Calculations on cubic HfO2 [Fm-3m] with DFT (PBEsol) yield a VRH shear modulus G of 116.2 GPa, an isotropic Young's modulus in the Voigt–Reuss–Hill (VRH) scheme of 304.0 GPa, a total energy with respect to the Pca21 structure of 51.15 meV atom⁻¹, a Voigt-Reuss-Hill Poisson ratio ν_VRH of 0.308 and a polycrystalline longitudinal sound velocity of 6.204 km/s. In the lab, HfO2 (P21/c) shows a shear modulus of 109.2 GPa (powder, sonic resonance at room temperature). In the lab, HfO2 (phase not stated) shows a Young's modulus of 220 GPa and a Poisson's ratio of 0.2.
Calculations on HgCuLiI4 [P222] with MACE-MPA-0 (machine-learned potential) yield a VRH shear modulus G of 5.46 GPa and an isotropic Young's modulus in the Voigt–Reuss–Hill (VRH) scheme of 14.45 GPa.
With MACE-MPA-0 (machine-learned potential), we obtain for Ni3Pt [Pm-3m] (on the lattice of Ni3Fe) a VRH shear modulus G of 137.6 GPa, an isotropic Young's modulus in the Voigt–Reuss–Hill (VRH) scheme of 366.8 GPa, a C11 of 483.7 GPa, a C12 of 307.5 GPa, a C44 of 185.5 GPa and a Voigt-Reuss-Hill Poisson ratio ν_VRH of 0.333.
Calculations on Ag4In7Sn [P-43m] with MACE-MPA-0 (machine-learned potential) yield a VRH shear modulus G of 12.35 GPa, an isotropic Young's modulus in the Voigt–Reuss–Hill (VRH) scheme of 33.82 GPa, a C11 of 60.10 GPa, a C12 of 34.86 GPa and a C44 of 12.17 GPa.